DFT-PBEsol predicts that AlB2N3 (Cm) has a V/N of 8.7 Å³/atom. DFT-PBEsol gives GeWO5 (I4mm, No. 107) a V/N of 16.1 Å³/atom. EAM (force field) predicts that fluorite-type CuAl2 has a V/N of 17.0 Å³/atom. Measurements on CuAl2 (I4/mcm) find a volume of 14.96 Å³/atom (diffraction). PET-OMAD-S+D3(BJ) (machine-learned potential) predicts that rhombohedral Sb2Se3 (R-3m, No. 166) has a V/N of 24.8 Å³/atom. Measurements on Sb2Se3 (Pnma) find a volume of 27.09 Å³/atom (diffraction). DFT-PBE predicts that Nb7Co6 mu phase (biaxially strained by +3% in the (0001) plane) has a V/N of 14.8 Å³/atom. CHGNet 0.3.0 (machine-learned potential) gives TaRuN2 (P3m1, No. 156) (10 GPa) a V/N of 11.0 Å³/atom. PET-OMat-S (machine-learned potential) predicts that Li2ThN2 (P-3) (at 6 GPa) has a V/N of 12.5 Å³/atom. In experiments on Li2ThN2 (P-3) at ambient pressure, the volume is 13.11 Å³/atom (diffraction). AM05 gives trigonal Te (P3221) a V/N of 33.3 Å³/atom. Experiment gives it a volume of 33.77 Å³/atom (diffraction). DFT-PBEsol predicts that Y2SrTiO6 (R32, No. 155) (4 GPa) has a V/N of 14.0 Å³/atom. PET-MAD-S 1.6 (machine-learned potential) predicts that ReMoO6 (P4/mmm) (-2% biaxial strain in the (001) plane) has a V/N of 12.9 Å³/atom. DFT-PBEsol gives IrO2 (P42/mnm) (-1.5% biaxial strain in the (001) plane) a V/N of 10.4 Å³/atom. In experiments on unstrained IrO2 (P42/mnm), the volume is 10.68 Å³/atom (diffraction). PBE+D3(BJ) predicts that BiSe (P21/c, No. 14) has a V/N of 29.6 Å³/atom. As measured, BiSe (Fm-3m) has a volume of 26.87 Å³/atom (diffraction). DFT-PBEsol predicts that Ba2HfZrAs4 (P4mm, No. 99) has a V/N of 29.8 Å³/atom. DFT-PBEsol gives HgSnSeTe (R3m, No. 160) a V/N of 26.5 Å³/atom. CHGNet 0.3.0 (machine-learned potential) predicts that CrTiHfN3 (I4mm, No. 107) has a V/N of 10.1 Å³/atom. non-SCC DFTB (tight binding) gives beta-Si3N4 (P63/m) (at 4 GPa) a V/N of 10.3 Å³/atom. In the lab, Si3N4 (P63/m) at ambient pressure shows a volume of 10.40 Å³/atom (295 K, diffraction).